Calculated properties

| formula | space group | case | method | result | measured |
|---|---|---|---|---|---|
| NiFe5Si2 | P-4m2 | - | r²SCAN | electronic DOS in a window of about ±0.2 eV centered on the Fermi energy 0.573 states/eV per atom; DOS spin polarization near E_F -31.84 %; maximum site-projected spin moment 2.726 μ_B | - |
| CrAu4 | I4/m | - | rMS-RPBEl | electronic DOS in a window of about ±0.2 eV centered on the Fermi energy 0.462 states/eV per atom; DOS spin polarization near E_F 28.51 %; maximum site-projected spin moment 3.678 μ_B | ordered moment = 3.2 μB (Au4X structure, for Cr, literature magnetic measurement) |
| Al7PAs2Sb4 | R3m | in the unit cell of Ga7PAs2Sb4 | GW (G0W0@r²SCAN) | theoretical electronic band gap 1.4 eV | - |
| PbCr7 | I4/mmm | - | DFT-LDA | theoretical electronic band gap 0.0 eV | - |
| ordered Ta0.5Nb0.5C | P-6m2 | under 20 GPa pressure | optB88-vdW | electronic DOS in a window of about ±0.2 eV centered on the Fermi energy 0.380 states/eV per atom; average band velocity magnitude at E_F 4.648 10⁵ m/s | - |
| SbAlPAs | I41md | - | TM | electronic DOS in a window of about ±0.2 eV centered on the Fermi energy 0.318 states/eV per atom | - |
| PtPdSe2O6 | P-1 | -1% uniaxial deformation along [001] | rev-vdW-DF2 | harmonic mean of the directional hole effective masses 2.180 m0; strain energy 0.131 meV atom⁻¹; applied uniaxial stress (σ > 0 for tension) -0.248 GPa | - |
| La3BaTe4 | Cmmm | - | r²SCAN | electronic DOS in a window of about ±0.2 eV centered on the Fermi energy 0.601 states/eV per atom | - |